Simulation summary

We ran r2SCAN+rVV10 on trigonal SbB3N3 in P3, trigonal and found that its volume is 13.9 Å³/atom. When tetragonal AgAuZn2 in P4/mmm, tetragonal is calculated with r2SCAN, the energy of formation is -0.14 eV/atom. We ran r2SCAN on tetragonal Zr5Zn4 in I4/mmm, tetragonal and found that its volume is 19.0 Å³/atom. When a (20-23) slab of hexagonal Ca3Mg6Ge2Si3 in P63/m, hexagonal is calculated with r2SCAN (remark: may be polar), the surface energy is 0.99 J/m2. Measurements on CaAl2O4 (P21/c) find a volume of 12.76 Å³/atom (diffraction). When CaAl2O4 in P21/c is calculated with r2SCAN, at 300 K with vibrations, the volume at 300 K with vibrations by r2SCAN is 12.65 Å³ per atom. When hexagonal NaHfS2 in P63/mmc, hexagonal is calculated with rev-vdW-DF2 (remark: the magnetic order is undecided), the largest atomic moment is 0.05 μB, the magnetisation is 0.02 T and the lead of parallel spins over the best other order is 0.0 meV per magnetic atom. We ran r2SCAN on Ni2Pd3 in P-1 and found that its density is 10.77 g/cm³, its energy above competing phases is 44 meV/atom, its cohesive energy is 4.30 eV/atom and its states at Fermi level is 0.79 per eV per atom. When hexagonal PdIn in P63/mmc, hexagonal is calculated with r2SCAN+rVV10, the plasma frequency along a is 7.97 eV, the plasma frequency along b is 7.97 eV, the plasma frequency along c is 5.06 eV and the highest plasma frequency of any direction is 7.97 eV.